PET-OMAD-S (machine-learned potential) predicts that ordered Si0.5Ge0.5 [#44] has a bulk modulus K of 71 GPa.
PET-OMAD-S (machine-learned potential) predicts that orthorhombic CaCl2 [#58] (remark: without LO-TO splitting) has a highest phonon wavenumber at q = 0 (without LO–TO splitting) of 246 cm^-1.
MACE-MPA-0 (machine-learned potential) gives alpha′-Ag3In [#221] (-0.5% biaxial strain in the (001) plane) a volume per atom of 18.9 Å3/atom. As measured, unstrained Ag3In (Pm-3m) has a volume of 17.79 Å³/atom (diffraction).
AM05 predicts that wurtzite GaN [#186] (-3% uniaxial strain along [0001], other dimensions held) has an E(ε) − E(0) of 12.17 meV/atom and a uniaxial stress (tension positive) of -11.71 GPa.
DFT (PBEsol) predicts that ordered Cs0.75Na0.25F [#221] has a VRH shear modulus G of 12.14 GPa, an E_Hill of 31.78 GPa, a maximum zone-centre phonon frequency ω_max of the modelled cell of 181.0 cm^-1, a Hill-averaged Poisson ratio of 0.308, a longitudinal sound velocity vl (polycrystalline) of 3.210 km/s and a polycrystalline transverse sound velocity of 1.690 km/s.
DFT (PBE) predicts that zinc-blende CdS [F-43m] (-1.2% biaxial strain in the (001) plane) has a volume per atom of 25.9 Å3/atom. Measurements on unstrained CdS (F-43m) find a volume of 24.81 Å³/atom (diffraction).
B3LYP predicts that zinc-blende AlP [F-43m] (+2% uniaxial strain along [111]) has a calculated lowest direct bandgap of 4.401 eV. Experiment gives unstrained AlP (F-43m) a smallest direct gap of 3.6 eV (298 K, at zone centre).
PET-OMAD-S (machine-learned potential) gives wurtzite BAs [P63mc] a bulk modulus K of 141 GPa. Measurements on BAs (zinc blende, F-43m) find a bulk modulus of 148 GPa.
DFT (PBEsol) predicts that fcc Li (+3.6% biaxial strain in the (110) plane) has a density of 0.545 g/cm3, an average nearest-neighbor distance of 2.978 Å, a shortest bond length from Li to its first coordination sphere of 2.978 Å, a maximum distance from Li to its first-shell neighbors of 3.169 Å and a (110) out-of-plane strain of -2.649 %. In experiments on unstrained Li (ccp, Fm-3m), the density is 0.5445 g/cm³ (78 K).
PET-MAD-S 1.6 (machine-learned potential) predicts that cubic NbC (at 3 GPa) has a volume per atom of 11.2 Å3/atom. In the lab, NbC (Fm-3m) at ambient pressure shows a volume of 11.16 Å³/atom (diffraction).
DFT (PBEsol) predicts that Li3As [#194] (+3% uniaxial strain along [0001], other dimensions held) has a calculated lowest direct bandgap of 1.464 eV.
DFT (PBE) gives ordered Ta0.5Nb0.5Mo [#10] a calculated band gap of 0.00 eV.
DFT (LDA) predicts that NiAs-type PdSb (+3% biaxial strain in the (0001) plane) has a D(E) averaged from about 0.2 eV below to about 0.2 eV above EF of 0.513 states/eV per atom, a mean Fermi velocity ⟨vF⟩ of 7.488 10⁵ m/s, an E(ε) − E(0) of 18.16 meV/atom and an average in-plane normal stress (+ tensile, − compressive) of 4.621 GPa.
DFT (PBEsol) gives Ta2RuCu [#139] (remark: without LO-TO splitting) a highest phonon wavenumber at q = 0 (without LO–TO splitting) of 223 cm^-1.
LAK predicts that ZnSe [#225] has a formation energy per atom of -0.49 eV per atom. In the lab, ZnSe (stilleite, F-43m) shows a formation enthalpy of -163 kJ/mol, or -0.845 eV/atom.
r²SCAN+rVV10 predicts that C [#166] (-1% biaxial strain in the (0001) plane) has an E(ε) − E(0) of 7.424 meV/atom and an average in-plane normal stress (+ tensile, − compressive) of -13.20 GPa.